DFT results

formula & space group & case & measured & functional & remark & result \\
\hline
ZnSnN2 & #160 & - & - & DFT (PBE) & - & volume 14.1 Å³/atom \\
CoPdNiSi6 & #44 & +1.6% [010] uniaxial strain & - & DFT (r2SCAN) & - & density of states within about 0.2 eV of the Fermi level 0.146 states/eV per atom; energy relative to the unstrained cell 1.081 meV/atom; uniaxial stress, positive in tension 1.569 GPa \\
MoWSe4 & #164 & - & - & PBE+D3(BJ) & - & hole mass (harmonic mean over directions) 0.943 m_e \\
TiO2 (anatase) & - & P = 12 GPa & TiO2 (I41/amd) at ambient pressure: volume = 11.17 Å³/atom (diffraction) & DFT (PBEsol) & - & volume 10.7 Å³/atom \\
Pb2SSe & - & 2D form & - & DFT (LDA) & doubtful & ionization energy 4.50 eV \\
Mn3RhN & #221 & P = 3 GPa & - & DFT (PBE) & without LO-TO splitting & highest zone-center phonon frequency 572 cm-1 \\
Re2S3Se & - & sheet & - & rSCAN & doubtful & work function 4.52 eV \\
TiSiO4 & #5 & +2% biaxial strain in (001), no Poisson relaxation & - & DFT (PBE) & doubtful & mean electron effective mass 7.57 m_e \\
GeTi2O6 & #21 & - & - & DFT (PBE) & - & volume 19.4 Å³/atom \\
Pb3HfTi2O9 & #65 & - & - & DFT (LDA) & doubtful & hole mass (harmonic mean over directions) 0.435 m_e \\
WMoP2As2 & #8 & +2% biaxial strain in (100), no Poisson relaxation & - & DFT (r2SCAN) & - & density of states within about 0.2 eV of the Fermi level 0.183 states/eV per atom; energy relative to the unstrained cell 14.93 meV/atom; mean in-plane stress, positive in tension 7.335 GPa \\
AlB3N4 & #38 & P = 1 GPa & - & rVV10 & - & volume 10.0 Å³/atom \\
Fe2PtNi5 & #47 & - & - & DFT (PBEsol) & - & density of states within about 0.2 eV of the Fermi level 0.791 states/eV per atom; spin polarisation near the Fermi level -56.73 %; largest spin moment on one atom 2.927 μB \\
Ba2NbTiO6 & #123 & biaxial ε∥ = +2%, (110) plane & - & SCAN & - & density of states within about 0.2 eV of the Fermi level 0.213 states/eV per atom \\
Hg4SnSe5 & #139 & - & - & MS2 & - & computed band gap 0.00 eV \\
NaLi3V2F12 & #1 & - & - & PBE+U & - & net magnetic moment 0.11 μB/atom \\
Fe3Co2 & #139 & - & - & DFT (PBEsol) & - & density of states within about 0.2 eV of the Fermi level 0.707 states/eV per atom; spin polarisation near the Fermi level -56.63 %; largest spin moment on one atom 2.696 μB \\
quartz-type GeO2 & - & - & band gap = 6.6 eV (hexagonal, quartz type) & HSEsol & - & computed band gap 5.01 eV \\
Mn3Fe3GaSi & R3m & - & - & LAK & - & density of states within about 0.2 eV of the Fermi level 0.547 states/eV per atom; spin polarisation near the Fermi level -21.90 %; largest spin moment on one atom 3.169 μB \\
MnFeCo3Pd3 & #166 & - & - & PET-OMat-S (machine-learned potential) & without LO-TO splitting & highest zone-center phonon frequency 287 cm-1 \\
VTaNb2N4 & #156 & - & - & DFT (PBEsol) & - & density of states within about 0.2 eV of the Fermi level 0.138 states/eV per atom \\
Ag2TaNbO6 & #146 & - & - & DFT (r2SCAN) & - & computed smallest direct gap 2.751 eV \\
LuBiTa2Se8 & Cm & - & - & PET-MAD-S 1.6 (machine-learned potential) & - & formation energy -0.78 eV/atom \\
YbNi2SiGe & #107 & +4.5% shear deformation between [100] and [001] & - & DFT (PBE) & - & mean distance to the nearest neighbour 2.446 Å; shortest distance from Si to its first shell of neighbours 2.279 Å; longest distance from Si to its first shell of neighbours 2.527 Å \\